DFT results

Task: estimate the r2SCAN+U result for Cs7V2I7Br4 in C2/m, no. 12.
Answer: maximum local moment m_max 2.54 μB, saturation magnetic polarisation J_s 0.00 T and energetic preference for ferromagnetism over the lowest-lying alternative ordering -112 meV per magnetic atom

Q: What does DFT (r2SCAN) give for Li10Ir4Ga5 in R-3m, no. 166?
A: The net spin moment is 0.0 μ_B/atom.

Task: estimate the a study of an altermagnet's splitting in HSE06 (with r2SCAN's k-mesh correction) result for FeO(OH) in P2_13, no. 198.
Answer: average altermagnetic splitting ⟨ΔE⟩ from HSE06 0.053 eV

Q: What does hybrid DFT (HSE06) give for ordered ThSe1.5S0.5 in P-62m, no. 189?
A: The computed E_gap is 0.8 eV.

Task: estimate the DFT (r2SCAN) result for YO(OH) in P21/m.
Answer: ρ 4.58 g/cm3, decomposition energy ΔE_d (compound minus competing phases) -25 meV/atom and energy of cohesion 5.90 eV atom⁻¹

Q: What does DFT (r2SCAN) give for CaFe2Si2 in I4/mmm, no. 139?
A: The density of states at the Fermi level is 0.40 per eV per atom.

Task: estimate the DFT (r2SCAN) result for KLiS2O7 in P1, no. 1.
Answer: ρ 2.25 g/cm3, decomposition energy ΔE_d (compound minus competing phases) 26 meV/atom and energy of cohesion 4.31 eV atom⁻¹

Q: What does hybrid DFT (HSE06) give for Na2LiAs in F-43m, no. 216?
A: The computed E_gap is 1.5 eV.

Task: estimate the DFT-PBE result for HSi3O5F in Pm, no. 6.
Answer: net spin moment 0.0 μ_B/atom

Task: estimate the r2SCAN+U result for GaCrWO6 in P-421m.
Answer: volume per atom 10 Å³/atom

Task: estimate the r2SCAN+rVV10 result for Cr3Ni2Si in I4_1/a, no. 88.
Answer: volume per atom 12 Å³/atom

Q: What does r2SCAN+D3 give for Cd2O(OH)2 in P-3m1, no. 164?
A: The net spin moment is 0.0 μ_B/atom.

Q: What does DFT-PBE give for K4CaTe3 in I4/mcm, no. 140?
A: The volume per atom is 37 Å³/atom.

Task: estimate the r2SCAN+U result for La2FeScO6 in R-3, no. 148.
Answer: net spin moment 0.0 μ_B/atom

Task: estimate the r2SCAN+rVV10 result for CuGaTeI in P3m1.
Answer: formation energy from the elements -0.3 eV atom⁻¹

Task: estimate the DFT-PBE result for ordered Mg0.5Zn0.5S in Pna2_1, no. 33.
Answer: ρ 2.95 g/cm3, decomposition energy ΔE_d (compound minus competing phases) 12 meV/atom and energy of cohesion 3.30 eV atom⁻¹

Task: estimate the DFT (r2SCAN) result for interstitial Cu in Ir2NiSi in Pnma.
Answer: single-atom copper binding energy in the host -2.36 eV, excess volume of the cell with one added Cu atom over the pristine cell 13.0 Å³ and change in total magnetic moment of the cell on adding one Cu atom 1.61 μB

Q: What does an optimally tuned hybrid with spin-orbit coupling give for TlCuHfSe3 in Cmcm, no. 63?
A: The computed E_gap is 1.2 eV.

Task: estimate the derived from G0W0 with the Wannier-Mott model (from r2SCAN) result for Al2S3 in R-3c, no. 167.
Answer: computed distance of the optical gap E_opt from 5.2 eV 1.47 eV

Task: estimate the DFT (r2SCAN) result for YbIrIn5 in P4/mmm, no. 123.
Answer: volume per atom 23 Å³/atom
When YbIrIn5 (P4/mmm) is measured, the volume is 22.57 Å³/atom (diffraction).

Q: What does DFT (r2SCAN) give for U2O2Se in P-3m1, no. 164?
A: The net spin moment is 0.0 μ_B/atom.

Task: estimate the DFT (r2SCAN) result for Li5Ni3N3 in P-62m.
Answer: ρ 3.36 g/cm3, decomposition energy ΔE_d (compound minus competing phases) -45 meV/atom, energy of cohesion 3.70 eV atom⁻¹ and density of states at the Fermi level 0.30 per eV per atom

Task: estimate the DFT (r2SCAN) result for CuPt-ordered Ga0.5Al0.5As in R3m, no. 160.
Answer: formation energy from the elements -0.5 eV atom⁻¹

Task: estimate the DFT-PBE result for ThICl3 in I2_13, no. 199.
Answer: computed E_gap 2.5 eV

Task: estimate the the Bethe-Salpeter equation (on r2SCAN's bands, from HSE06's gap) result for CsCH3 in P6_3mc, no. 186 (gap: HSE06).
Answer: first bright exciton energy (based on the HSE06 gap) 2.33 eV

Task: estimate the r2SCAN+U result for Ni2FeSbO6 in R-3, no. 148.
Answer: volume per atom 11 Å³/atom

Task: estimate the r2SCAN+D4 result for (SBr2)(POBr3) in P21/m.
Answer: volume per atom 32 Å³/atom

Q: What does DFT-PBE give for Hf2B2O7 in C2/m, no. 12?
A: The ρ is 7.24 g/cm3, the decomposition energy ΔE_d (compound minus competing phases) is 101 meV/atom and the energy of cohesion is 7.15 eV atom⁻¹.

Q: What does DFT (r2SCAN) give for RbPbLu4Te4 in R-3m, no. 166?
A: The shear modulus G is 27 GPa and the E-modulus is 67 GPa.

Task: estimate the DFT (r2SCAN) result for NaAuF4 in Pcca, no. 54.
Answer: net spin moment 0.0 μ_B/atom

Task: estimate the DFT-PBE result for monoclinic BiSbO4.
Answer: ρ 7.88 g/cm3, decomposition energy ΔE_d (compound minus competing phases) -74 meV/atom and energy of cohesion 4.28 eV atom⁻¹

Q: What does r2SCAN+U give for KLiTiF6 in Cmcm, no. 63?
A: The computed E_gap is 5.4 eV.